Calculated properties

DFT (PBEsol) gives CaCd3S6Zn2 (space group P3m1) an enthalpy of formation of -0.84 eV/atom.

DFT (PBE) gives CaMn2Sb2 (space group P-3m1) a calculated bandgap energy of 0.00 eV.

DFT (PBEsol) gives CoFe2V (space group P4/mmm) (+1.5% uniaxial deformation along [100], cell otherwise fixed) (remark: doubtful) a total magnetic moment per atom of 1.10 μB/atom.

DFT (LDA) gives Zr2SnMoSe8 (space group P2/m) a DOS within ~0.4 eV of EF of 0.412 states/eV per atom.

PBEsol+D3(BJ) gives GeN2OSi (space group Cc) (remark: doubtful: it includes the strain energy of another functional's geometry) an enthalpy of formation of -1.27 eV/atom.

AM05 gives AlSnSr (space group P-6m2) a DOS within ~0.2 eV of EF of 0.381 states/eV per atom and an average Fermi velocity of 6.574 10⁵ m/s.

HSE06@PBE predicts that Br2Cd3Cl2F2 (space group Fmmm) (uniaxially strained by +1% along [001]) has a calculated bandgap energy of 3.28 eV.

DFT (LDA) predicts that MnFePtCo5 (space group Pmmm) (-2.4% uniaxial strain along [001]) has a DOS within ~0.2 eV of EF of 1.792 states/eV per atom, an electron spin polarization in an energy window around EF of 23.55 % and a largest on-site spin moment of 2.351 μ_B.

DFT (PBEsol) gives SeTe2Zn3 (space group P3m1) an electron band mass of 0.09 m0.

DFT (LDA) gives C2Mo (space group P6222) a volume of 8.5 Å^3/atom.

DFT (PBE) predicts that a sheet of VSe2 has a ⟨dNN⟩ of 2.504 Å, an out-of-plane distance between the outermost atoms of 3.198 Å, a unit-cell edge length a of 3.338 Å and an average V-site bond length (6 nearest neighbors) of 2.504 Å.

PBE+D3(BJ) predicts that CuO (space group P63/mmc) (at 2 GPa) has a change in cell volume of -4.511 %.

DFT (PBEsol) gives Cs2LiO4V (space group Cmc21) (ε_biax = +1% in the (001) plane) a unit-cell edge length a of 6.059 Å, a b lattice parameter of 12.24 Å, a cell length c of 8.096 Å, a volumetric mass density of 4.287 g/cc, a ⟨dNN⟩ of 2.075 Å and a shortest Li–neighbor distance in the first coordination shell of 1.913 Å. In the lab, Cs2LiO4V (Cmc21) shows a = 6.105, b = 12.226, c = 8.155 Å (diffraction, on the paper's own axes).

DFT (PBEsol) predicts that Al3V2As3 (space group R32) (spins alternating (10-11) planes) has a volumetric mass density of 5.556 g/cc and a ⟨dNN⟩ of 2.534 Å.

PET-OMAD-S+D3(BJ) (machine-learned potential) predicts that BaZnAsF (space group P4/nmm) (-2.4% uniaxial strain along [100]) has a volume of 19.8 Å^3/atom.

DFT (r2SCAN) gives HfN6Ti4Zr (space group C2/m) (uniaxially strained by +1.6% along [001]) a unit-cell edge length a of 15.90 Å, a b lattice parameter of 3.073 Å, a cell length c of 5.427 Å, a volumetric mass density of 7.269 g/cc, a ⟨dNN⟩ of 2.160 Å and a shortest Zr–neighbor distance in the first coordination shell of 2.245 Å.

DFT (r2SCAN) predicts that GeSi5 (space group Pmma) (at 1.5 GPa) has a lowest zone-centre optic mode frequency (negative when imaginary) of 87.28 cm⁻¹.

LAK gives Ta4BC (space group I422) a DOS within ~0.2 eV of EF of 0.410 states/eV per atom.

HSEsol predicts that an atomically thin sheet of S2W has a calculated bandgap energy of 2.38 eV.

DFT (PBEsol) gives an atomically thin sheet of CdO2Pb (in-plane strain: -2%, biaxial) a calculated minimum direct energy gap of 2.722 eV.

RPBE predicts that 4H-Ge (space group P63/mmc) (-1.2% biaxial strain in the (0001) plane) has a volume of 24.0 Å^3/atom. In experiments on unstrained Ge (Fd-3m), the volume is 22.64 Å³/atom (298 K, diffraction).

GW (G0W0 from PBE) predicts that galena (PbS) (space group Fm-3m) (-1% biaxial strain in the (001) plane) has a calculated minimum direct energy gap of 0.757 eV. Experimentally, unstrained PbS (rocksalt, Fm-3m) has a smallest direct gap of 0.41 eV (300 K, direct).

DFT (PBE) gives Ag2As2Ce (space group P-3m1) (ε_biax = -0.5% in the (10-10) plane) (remark: without LO-TO splitting) a top zone-centre optical mode of 169 cm⁻¹.

SevenNet-0+D3(BJ) (machine-learned potential) predicts that In8P5As3 (space group Pm) has a bulk elastic modulus of 59 GPa.

DFT (PBE) gives GaIn2P3 (space group Cm) a volumetric mass density of 4.433 g/cc, a ⟨dNN⟩ of 2.467 Å, a unit-cell edge length a of 15.25 Å, a b lattice parameter of 4.093 Å, a cell length c of 9.782 Å and a conventional-cell β of 105.6 deg.

PET-OMat-S (machine-learned potential) gives Sr2MgWO6 (space group I4/m) (remark: without LO-TO splitting) a top zone-centre optical mode of 811 cm⁻¹. Experimentally, it has a highest zone-centre phonon of 857 cm⁻¹ (powder, Raman).

DFT (PBEsol) predicts that MnNi4 (space group R-3m) has a total magnetic moment per atom of 0.36 μB/atom. In the lab, Ni0.8Mn0.2 (alloy) shows a saturation moment per atom of 0.43 μB (96 K, at elevated temperature, not extrapolated to 0 K, magnetization).

SCAN predicts that KTiOSe (space group Pmm2) (-0.75% biaxial strain in the (100) plane) has a largest on-site spin moment of 0.887 μ_B.

optB86b-vdW predicts that TaSn2S4Se2 (space group P3m1) has a DOS within ~0.2 eV of EF of 0.261 states/eV per atom.

DFT (LDA) predicts that an atomically thin sheet of Te2Zr (uniaxial strain εxx = -0.5%, x ∥ shortest lattice vector) has an electron work function of 5.10 eV.

EAM (force field) gives hcp Ru (space group P63/mmc) (+2.25% shear deformation between [0001] and [1-100]) a lowest zone-centre optic mode frequency (negative when imaginary) of 156.6 cm⁻¹.

DFT (PBEsol) predicts that Cr2SbTe (space group P-6m2) (ε_biax = -1.2% in the (0001) plane) has a calculated bandgap energy of 0.00 eV.